Calculated properties

Compound & Symmetry & Method & Remark & Result & experimental value \\
\hline
monoclinic Na$_3$Gd(BO$_3$)$_2$ & P2$_1$/c, No. 14 & DFT-r2SCAN & - & average volume per atom 11.8 Å^3/atom & volume 12.04 Å³/atom (293 K, diffraction) \\
cubic Sc$_{12}$Co$_6$Ga & Im$\bar{3}$, No. 204 & DFT-r2SCAN & - & average volume per atom 18.7 Å^3/atom & - \\
tetragonal Ti$_5$Ru$_4$Ga & P4/mmm, No. 123 & DFT-r2SCAN & - & elastic stiffness C11 375 GPa; elastic stiffness C12 113 GPa; elastic stiffness C13 142 GPa; elastic stiffness C33 277 GPa; elastic stiffness C44 97.6 GPa; elastic stiffness C66 97.7 GPa & - \\
La2NiGa6 & Fm-3m & DFT-r2SCAN & - & free-carrier plasma energy without interband screening 3.97 eV; lowest-energy plasmon 13.77 eV; α$_s$ (opaque sample) 39 %; light transmittance τ$_v$ of a 10 nm layer 16 %; mean imaginary part of the interband dielectric function from 800 to 2500 nm 38 & - \\
hexagonal Sc$_8$RhIn$_3$ & P6$_3$mc, No. 186 & DFT-r2SCAN & - & average partial charge on scandium by Bader partitioning 1.33 e; average partial charge on rhodium by Bader partitioning -3.44 e; average partial charge on indium by Bader partitioning -2.40 e & - \\
Cs2Cu3ThF12 & C2 & r2SCAN+U & - & d$_{NN}$(Cu–F) 1.90 Å; d$_{NN}$(Th–F) 2.25 Å; d$_{NN}$(Cs–F) 3.14 Å & - \\
Ba5Al & C2/m & DFT-r2SCAN & - & net magnetization 0.003 T; spin polarization at the Fermi level -9 % & - \\
LaCoGe & Pnma & DFT-r2SCAN & - & average Bader volume per La atom 21.5 Å^3; average Bader volume per Co atom 15.6 Å^3; average Bader volume per Ge atom 21.9 Å^3 & - \\
monoclinic Rb$_2$PbHg$_2$Te$_4$ & C2/m, No. 12 & r2SCAN+rVV10 & - & occupied Hg 5d band center relative to the valence band maximum -6.91 eV; 5s orbital population per Te atom (occupied states) 1.9; occupied Te 5s band center relative to the valence band maximum -10.58 eV; 5p orbital population per Te atom (occupied states) 4.8; occupied Te 5p band center relative to the valence band maximum -1.75 eV & - \\
orthorhombic Rb$_2$WF$_8$ & Imm2, No. 44 & DFT-r2SCAN & - & average partial charge on rubidium by Bader partitioning 0.93 e; average partial charge on tungsten by Bader partitioning 3.49 e; average partial charge on fluorine by Bader partitioning -0.67 e & - \\
monoclinic C$_4$H$_4$Li$_2$O$_6$ & P2$_1$/c, No. 14 & r2SCAN+rVV10 & - & m$_e$* 1.80 m0 & - \\
RaEuBr4 & C2/c & r2SCAN+rVV10 & - & net magnetization 0.38 T & - \\
tetragonal La$_2$MoO$_5$ & P4/m, No. 83 & r2SCAN+U & - & average partial charge on lanthanum by Bader partitioning 2.17 e; average partial charge on molybdenum by Bader partitioning 2.13 e; average partial charge on oxygen by Bader partitioning -1.29 e & - \\
Ca2(O2)F2 & C2/m & DFT-r2SCAN & - & m$_e$* 1.00 m0 & - \\
FeAs2O & Pmc21 & r2SCAN+rVV10 & elastically unstable & mass density 4.83 g/cc & - \\
rhombohedral Au$_6$Zn$_8$Sn & R$\bar{3}$, No. 148 & DFT-r2SCAN & - & σ$_{abs}$/V for a small spherical nanoparticle in water at λ = 400–700 nm 13 μm²/μm³; σ$_{abs}$/V for a small spherical nanoparticle in water at λ = 700–1350 nm 3.5 μm²/μm³ & - \\
TlHg2AlCl4 & P1 & DFT-HSE06 & - & computed band gap E$_g$ 2.07 eV & - \\
tetragonal CaY$_2$Mg$_3$ & P4/mmm, No. 123 & DFT-r2SCAN & - & ρλ along the worst axis 20.0 ×10⁻¹⁶ Ω m² & - \\
tetragonal CaZnSbF & P4/nmm, No. 129 & r2SCAN shifted to the HSE06 gap & - & long-wavelength limit of the optical refractive index n$_∞$ 3.01; ε$_∞$ 9.04; n at 589 nm 3.46; Δn (long-wavelength limit) 0.221; Δn at 589 nm 0.423; absorption threshold for vertical transitions at α = 1 μm⁻¹ 2.69 eV & - \\
rhombohedral V$_2$CTe$_2$ & R$\bar{3}$m, No. 166 & DFT-HSE06 & - & computed band gap E$_g$ 0.00 eV & - \\
tetragonal RbAu$_4$Ga$_4$ & I4/m, No. 87 & DFT-r2SCAN & - & formation energy -0.34 eV per atom & - \\
orthorhombic Mg$_5$Pt$_6$In & Immm, No. 71 & DFT-r2SCAN & - & average Bader volume per Mg atom 5.2 Å^3; average Bader volume per Pt atom 24.8 Å^3; average Bader volume per In atom 14.9 Å^3 & - \\
tetragonal Ir$_2$PdAl$_3$ & P4/mmm, No. 123 & DFT-r2SCAN & - & elastic stiffness C11 409 GPa; elastic stiffness C12 105 GPa; elastic stiffness C13 168 GPa; elastic stiffness C33 263 GPa; elastic stiffness C44 118 GPa; elastic stiffness C66 113 GPa & - \\
orthorhombic Mg$_2$InSn$_2$ & Cmmm, No. 65 & DFT-r2SCAN & - & 5s orbital population per In atom (occupied states) 1.4; centre of gravity of the occupied In 5s states with respect to the Fermi energy -5.32 eV; 5p orbital population per In atom (occupied states) 2.4; centre of gravity of the occupied In 5p states with respect to the Fermi energy -2.96 eV; 5s orbital population per Sn atom (occupied states) 1.6; centre of gravity of the occupied Sn 5s states with respect to the Fermi energy -7.18 eV & - \\